PtGe4Se2Te3 in Cm / DFT (PBEsol) / average DOS within approximately ±0.2 eV of the Fermi level: 0.584 states/eV per atom
trigonal ZrTaNb4N6 in P3m1 / MACE-MPA-0 (machine-learned potential) / single-crystal elastic constant C44: 116.4 GPa / Poisson's ratio from the Hill-averaged bulk and shear moduli: 0.312 / longitudinal sound velocity vl (polycrystalline): 8.096 km/s / transverse wave speed cT in a polycrystalline solid: 4.235 km/s / Debye temperature derived from elastic moduli: 631.8 K
trigonal Ga4TeSe2S in P3m1 / DFT (LDA) / effective mass of electrons: 0.10 m0
Sn2GeSiO8 in Cmm2 / DFT (PBE) (remark: doubtful) / relative permittivity εr (electronic contribution, averaged over directions): 4.442
orthorhombic ZrSiO4 (zirconium orthosilicate) in Cmmm, at 5 GPa / DFT (PBEsol) / volume: 10 Å^3/atom [measured: ZrSiO4 (I41/amd) at ambient pressure: volume 10.91 Å³/atom (diffraction)]
Pt3GeSi in Cmcm, -1% biaxial strain in the (001) plane / DFT (r2SCAN) / volume: 15 Å^3/atom
SnSi2 in Imm2, +3.38% shear strain between [010] and [001] / PBE0@PBE / calculated smallest valence-to-conduction band gap at the same k-point: 1.854 eV
tetragonal YFeGa3 in P4/mmm / DFT (PBE) / lattice constant a: 6.373 angstrom / c-axis length: 6.342 angstrom
orthorhombic InGaTe2 in I222, +2% uniaxial strain along [100], other dimensions held / PET-OMat-S (machine-learned potential) / energy relative to the unstrained structure: 1.926 meV atom⁻¹ / uniaxial stress (+ tensile, − compressive): 0.967 GPa
trigonal ZnSiN2 (zinc silicon nitride) in P3m1, +3% biaxial strain in the (11-20) plane / DFT (PBE) / out-of-plane strain normal to (11-20): -1.550 %
monoclinic Ge3Si3N8 in C2, +2.4% uniaxial strain along [001] / DFT (LDA) / longest center-to-vertex distance in the Si coordination polyhedron: 1.758 angstrom / mean ε_trans: -0.881 %
rhombohedral BFO / DFT (r2SCAN) (remark: not the ground state) / ΔEf: -1.4 eV per atom
hexagonal HfNbC2 in P-6m2, on the lattice of TiNbC2 / DFT (r2SCAN) / average DOS within approximately ±0.2 eV of the Fermi level: 0.524 states/eV per atom / mean Fermi velocity ⟨vF⟩: 3.538 10⁵ m/s
tetragonal La2PbSnO6 in P4/mmm / DFT (LDA) (remark: doubtful: it includes the strain energy of another functional's geometry) / ΔEf: -2.0 eV per atom
hexagonal PbHgSe2 in P-6m2 / rev-vdW-DF2 / volume: 36 Å^3/atom
trigonal TiSnS3Se in P3m1, +1.6% biaxial strain in the (0001) plane / MACE-MPA-0+D3(BJ) (machine-learned potential) / volume: 22 Å^3/atom
monoclinic TaNb3P4 in Pm, +0.5% uniaxial strain along [001] / DFT (PBE) / volume: 17 Å^3/atom
MnP-type platinum silicide, +2% biaxial strain in the (001) plane / DFT (PBEsol) (remark: without LO-TO splitting) / maximum zone-center phonon frequency (no LO-TO splitting): 398 cm⁻¹
cubic TaRu3 in Pm-3m, on the lattice of TaCo3 / DFT (PBEsol) / calculated VBM–CBM gap: 0.0 eV
tetragonal K3VBi2O9 in P4/mmm / DFT (PBEsol) / ΔEf: -1.5 eV per atom
hexagonal NiCuIn in P63/mmc / DFT (r2SCAN) / average DOS within approximately ±0.2 eV of the Fermi level: 0.460 states/eV per atom
cubic VMn in Pm-3m, -1% biaxial strain in the (001) plane / DFT (PBEsol) / volume: 11 Å^3/atom [measured: unstrained VMn (Pm-3m): volume 12.19 Å³/atom (diffraction)]
ReO3-type tungstic oxide / DFT (PBEsol) (remark: doubtful: it includes the strain energy of another functional's geometry) / ΔEf: -2.2 eV per atom [measured: formation enthalpy -843 kJ/mol (ReO3 type)]
monoclinic In4AlN5 in C2/m / MACE-MPA-0+D3(BJ) (machine-learned potential) / volume: 12 Å^3/atom